DFT results

r2SCAN gives CdHgTe2 [#160] a maximum directional lattice thermal conductivity at 300 K from the Boltzmann transport equation with r2SCAN of 1.43 W/m-K, a κL (avg., isotopically pure, 300 K, r2SCAN-BTE) of 1.37 W/m-K, a four-phonon scattering fraction for heat-carrying modes at 300 K from the Boltzmann transport equation with r2SCAN of 42.0 %, a phonon mean-free-path at a normalised accumulated thermal conductivity of 0.5 at 300 K (Peierls–Boltzmann equation, r²SCAN) of 37.7 nm, a κL along a at 300 K (BTE, r2SCAN) of 1.43 W/m-K and a κ_lat,b (300 K, BTE, r2SCAN) of 1.43 W/m-K. r2SCAN gives TlCl3 [Fddd] (temperature: 300) a maximum directional lattice thermal conductivity at 300 K from the Boltzmann transport equation with r2SCAN of 0.88 W/m-K, a κL (avg., isotopically pure, 300 K, r2SCAN-BTE) of 0.69 W/m-K, a four-phonon scattering fraction for heat-carrying modes at 300 K from the Boltzmann transport equation with r2SCAN of 23.7 %, a phonon mean-free-path at a normalised accumulated thermal conductivity of 0.5 at 300 K (Peierls–Boltzmann equation, r²SCAN) of 12.4 nm, a κL along a at 300 K (BTE, r2SCAN) of 0.46 W/m-K and a κ_lat,b (300 K, BTE, r2SCAN) of 0.72 W/m-K. r2SCAN gives Sn4PbZnNa2 [#1] (temperature: 300) a maximum directional lattice thermal conductivity at 300 K from the Boltzmann transport equation with r2SCAN of 0.80 W/m-K, a κL (avg., isotopically pure, 300 K, r2SCAN-BTE) of 0.75 W/m-K, a four-phonon scattering fraction for heat-carrying modes at 300 K from the Boltzmann transport equation with r2SCAN of 12.0 %, a phonon mean-free-path at a normalised accumulated thermal conductivity of 0.5 at 300 K (Peierls–Boltzmann equation, r²SCAN) of 46.3 nm, a κL along a at 300 K (BTE, r2SCAN) of 0.77 W/m-K and a κ_lat,b (300 K, BTE, r2SCAN) of 0.77 W/m-K. r2SCAN gives RbAgIn2Te4 [C2/c] (temperature: 300) a maximum directional lattice thermal conductivity at 300 K from the Boltzmann transport equation with r2SCAN of 0.42 W/m-K, a κL (avg., isotopically pure, 300 K, r2SCAN-BTE) of 0.34 W/m-K, a four-phonon scattering fraction for heat-carrying modes at 300 K from the Boltzmann transport equation with r2SCAN of 16.6 %, a phonon mean-free-path at a normalised accumulated thermal conductivity of 0.5 at 300 K (Peierls–Boltzmann equation, r²SCAN) of 19.1 nm, a κL along a at 300 K (BTE, r2SCAN) of 0.42 W/m-K and a κ_lat,b (300 K, BTE, r2SCAN) of 0.37 W/m-K. r2SCAN gives NiAs-type VTe [P63/mmc] (temperature: 300) (remark: without scattering by spins) a maximum directional lattice thermal conductivity at 300 K from the Boltzmann transport equation with r2SCAN of 11.58 W/m-K, a κL (avg., isotopically pure, 300 K, r2SCAN-BTE) of 11.77 W/m-K, a κL along a at 300 K (BTE, r2SCAN) of 10.96 W/m-K, a κ_lat,b (300 K, BTE, r2SCAN) of 10.96 W/m-K and a lattice thermal conductivity along the c axis at 300 K (BTE, r2SCAN) of 11.58 W/m-K. r2SCAN gives Ga2CuAgO4 [#187] a maximum directional lattice thermal conductivity at 300 K from the Boltzmann transport equation with r2SCAN of 27.65 W/m-K. r2SCAN predicts that HgMg2S3 [#43] has a maximum directional lattice thermal conductivity at 300 K from the Boltzmann transport equation with r2SCAN of 1.73 W/m-K. r2SCAN predicts that TaNaO2 [#194] (temperature: 300) has a maximum directional lattice thermal conductivity at 300 K from the Boltzmann transport equation with r2SCAN of 66.06 W/m-K, a κL (avg., isotopically pure, 300 K, r2SCAN-BTE) of 46.44 W/m-K, a four-phonon scattering fraction for heat-carrying modes at 300 K from the Boltzmann transport equation with r2SCAN of 4.7 %, a phonon mean-free-path at a normalised accumulated thermal conductivity of 0.5 at 300 K (Peierls–Boltzmann equation, r²SCAN) of 70.6 nm, a κL along a at 300 K (BTE, r2SCAN) of 66.06 W/m-K and a κ_lat,b (300 K, BTE, r2SCAN) of 66.06 W/m-K. In experiments on ZrCuTlSe3 (Cmcm), the thermal conductivity is 0.88 W/(m K) (295 K). r²SCAN+rVV10 predicts that ZrCuTlSe3 [#63] (temperature: 300) has a maximum directional lattice thermal conductivity at 300 K from the Boltzmann transport equation with r2SCAN of 1.98 W/m-K, a κL (avg., isotopically pure, 300 K, r2SCAN-BTE) of 1.34 W/m-K, a four-phonon scattering fraction for heat-carrying modes at 300 K from the Boltzmann transport equation with r2SCAN of 17.7 %, a phonon mean-free-path at a normalised accumulated thermal conductivity of 0.5 at 300 K (Peierls–Boltzmann equation, r²SCAN) of 3.9 nm, a κL along a at 300 K (BTE, r2SCAN) of 1.98 W/m-K and a κ_lat,b (300 K, BTE, r2SCAN) of 0.56 W/m-K. r2SCAN predicts that HgAg2SiTe4 [#7] (temperature: 300) has a maximum directional lattice thermal conductivity at 300 K from the Boltzmann transport equation with r2SCAN of 0.47 W/m-K, a κL (avg., isotopically pure, 300 K, r2SCAN-BTE) of 0.47 W/m-K, a four-phonon scattering fraction for heat-carrying modes at 300 K from the Boltzmann transport equation with r2SCAN of 29.2 %, a phonon mean-free-path at a normalised accumulated thermal conductivity of 0.5 at 300 K (Peierls–Boltzmann equation, r²SCAN) of 57.5 nm, a κL along a at 300 K (BTE, r2SCAN) of 0.47 W/m-K and a κ_lat,b (300 K, BTE, r2SCAN) of 0.44 W/m-K. r2SCAN gives Li3TaTe4 [I-42m] (temperature: 300) a maximum directional lattice thermal conductivity at 300 K from the Boltzmann transport equation with r2SCAN of 1.18 W/m-K, a κL (avg., isotopically pure, 300 K, r2SCAN-BTE) of 1.15 W/m-K, a r2SCAN four-phonon scattering fraction for heat-carrying modes at 300 K of 40 %, a phonon mean-free-path at a normalised accumulated thermal conductivity of 0.5 at 300 K (Peierls–Boltzmann equation, r²SCAN) of 33.2 nm, a κL along a at 300 K (BTE, r2SCAN) of 1.18 W/m-K and a κ_lat,b (300 K, BTE, r2SCAN) of 1.18 W/m-K. r2SCAN predicts that Bi4Au3La3 [#220] (temperature: 300) has a maximum directional lattice thermal conductivity at 300 K from the Boltzmann transport equation with r2SCAN of 1.32 W/m-K, a κL (avg., isotopically pure, 300 K, r2SCAN-BTE) of 1.32 W/m-K, a four-phonon scattering fraction for heat-carrying modes at 300 K from the Boltzmann transport equation with r2SCAN of 4.9 %, a phonon mean-free-path at a normalised accumulated thermal conductivity of 0.5 at 300 K (Peierls–Boltzmann equation, r²SCAN) of 53.5 nm, a κL along a at 300 K (BTE, r2SCAN) of 1.32 W/m-K and a κ_lat,b (300 K, BTE, r2SCAN) of 1.32 W/m-K. r2SCAN gives MnCN2 [R-3m] (temperature: 300) (remark: without scattering by spins) a maximum directional lattice thermal conductivity at 300 K from the Boltzmann transport equation with r2SCAN of 12.50 W/m-K, a κL (avg., isotopically pure, 300 K, r2SCAN-BTE) of 10.03 W/m-K, a κL along a at 300 K (BTE, r2SCAN) of 8.79 W/m-K, a κ_lat,b (300 K, BTE, r2SCAN) of 8.79 W/m-K and a lattice thermal conductivity along the c axis at 300 K (BTE, r2SCAN) of 12.50 W/m-K. r²SCAN+rVV10 gives AgBa8P5 [#82] (temperature: 300) a maximum directional lattice thermal conductivity at 300 K from the Boltzmann transport equation with r2SCAN of 1.15 W/m-K, a κL (avg., isotopically pure, 300 K, r2SCAN-BTE) of 1.12 W/m-K, a four-phonon scattering fraction for heat-carrying modes at 300 K from the Boltzmann transport equation with r2SCAN of 8.0 %, a phonon mean-free-path at a normalised accumulated thermal conductivity of 0.5 at 300 K (Peierls–Boltzmann equation, r²SCAN) of 29.4 nm, a κL along a at 300 K (BTE, r2SCAN) of 1.10 W/m-K and a κ_lat,b (300 K, BTE, r2SCAN) of 1.10 W/m-K. r2SCAN predicts that Sn6Cu6Pb3Sr3Ba6Sb2S32 [#146] has a maximum directional lattice thermal conductivity at 300 K from the Boltzmann transport equation with r2SCAN of 0.38 W/m-K. r2SCAN predicts that AgZn2BO4 [I-42m] has a maximum directional lattice thermal conductivity at 300 K from the Boltzmann transport equation with r2SCAN of 7.32 W/m-K. r2SCAN predicts that SnMgLa2O6 [#14] (temperature: 300) has a maximum directional lattice thermal conductivity at 300 K from the Boltzmann transport equation with r2SCAN of 5.24 W/m-K, a κL (avg., isotopically pure, 300 K, r2SCAN-BTE) of 4.86 W/m-K, a four-phonon scattering fraction for heat-carrying modes at 300 K from the Boltzmann transport equation with r2SCAN of 4.8 %, a phonon mean-free-path at a normalised accumulated thermal conductivity of 0.5 at 300 K (Peierls–Boltzmann equation, r²SCAN) of 80.3 nm, a κL along a at 300 K (BTE, r2SCAN) of 5.24 W/m-K and a κ_lat,b (300 K, BTE, r2SCAN) of 4.28 W/m-K. r2SCAN predicts that Cu2Pt4SiB2S10 [P2221] has a maximum directional lattice thermal conductivity at 300 K from the Boltzmann transport equation with r2SCAN of 18.53 W/m-K. r2SCAN gives SnHfO4 [#47] a maximum directional lattice thermal conductivity at 300 K from the Boltzmann transport equation with r2SCAN of 36.54 W/m-K. r2SCAN gives Lu3O4Br [#63] (temperature: 300) a maximum directional lattice thermal conductivity at 300 K from the Boltzmann transport equation with r2SCAN of 8.29 W/m-K, a κL (avg., isotopically pure, 300 K, r2SCAN-BTE) of 6.94 W/m-K, a four-phonon scattering fraction for heat-carrying modes at 300 K from the Boltzmann transport equation with r2SCAN of 10.3 %, a phonon mean-free-path at a normalised accumulated thermal conductivity of 0.5 at 300 K (Peierls–Boltzmann equation, r²SCAN) of 21.1 nm, a κL along a at 300 K (BTE, r2SCAN) of 8.29 W/m-K and a κ_lat,b (300 K, BTE, r2SCAN) of 4.97 W/m-K. r2SCAN predicts that AlZnLuC2 [#156] (temperature: 300) has a maximum directional lattice thermal conductivity at 300 K from the Boltzmann transport equation with r2SCAN of 16.34 W/m-K, a κL (avg., isotopically pure, 300 K, r2SCAN-BTE) of 15.78 W/m-K, a four-phonon scattering fraction for heat-carrying modes at 300 K from the Boltzmann transport equation with r2SCAN of 4.5 %, a phonon mean-free-path at a normalised accumulated thermal conductivity of 0.5 at 300 K (Peierls–Boltzmann equation, r²SCAN) of 102.9 nm, a κL along a at 300 K (BTE, r2SCAN) of 16.34 W/m-K and a κ_lat,b (300 K, BTE, r2SCAN) of 16.34 W/m-K. r²SCAN+rVV10 predicts that VTaCu2Ag2Cs2Te8 [#4] (temperature: 300) has a maximum directional lattice thermal conductivity at 300 K from the Boltzmann transport equation with r2SCAN of 0.45 W/m-K, a κL (avg., isotopically pure, 300 K, r2SCAN-BTE) of 0.37 W/m-K, a four-phonon scattering fraction for heat-carrying modes at 300 K from the Boltzmann transport equation with r2SCAN of 15.7 %, a phonon mean-free-path at a normalised accumulated thermal conductivity of 0.5 at 300 K (Peierls–Boltzmann equation, r²SCAN) of 13.8 nm, a κL along a at 300 K (BTE, r2SCAN) of 0.23 W/m-K and a κ_lat,b (300 K, BTE, r2SCAN) of 0.45 W/m-K. r²SCAN+rVV10 predicts that InRbCsSb2 [#62] (temperature: 300) has a maximum directional lattice thermal conductivity at 300 K from the Boltzmann transport equation with r2SCAN of 0.24 W/m-K, a κL (avg., isotopically pure, 300 K, r2SCAN-BTE) of 0.22 W/m-K, a four-phonon scattering fraction for heat-carrying modes at 300 K from the Boltzmann transport equation with r2SCAN of 18.3 %, a phonon mean-free-path at a normalised accumulated thermal conductivity of 0.5 at 300 K (Peierls–Boltzmann equation, r²SCAN) of 5.8 nm, a κL along a at 300 K (BTE, r2SCAN) of 0.23 W/m-K and a κ_lat,b (300 K, BTE, r2SCAN) of 0.24 W/m-K. As measured, BiVO4 (C2/c) has a thermal conductivity of 1.74 W/(m K) (polycrystal, 96% dense, 295 K, laser flash diffusivity with DSC heat capacity). r2SCAN predicts that tetragonal scheelite bismuth orthovanadate (temperature: 300) has a maximum directional lattice thermal conductivity at 300 K from the Boltzmann transport equation with r2SCAN of 1.73 W/m-K, a κL (avg., isotopically pure, 300 K, r2SCAN-BTE) of 1.60 W/m-K, a four-phonon scattering fraction for heat-carrying modes at 300 K from the Boltzmann transport equation with r2SCAN of 20.7 %, a phonon mean-free-path at a normalised accumulated thermal conductivity of 0.5 at 300 K (Peierls–Boltzmann equation, r²SCAN) of 0.9 nm, a κL along a at 300 K (BTE, r2SCAN) of 1.73 W/m-K and a κ_lat,b (300 K, BTE, r2SCAN) of 1.73 W/m-K.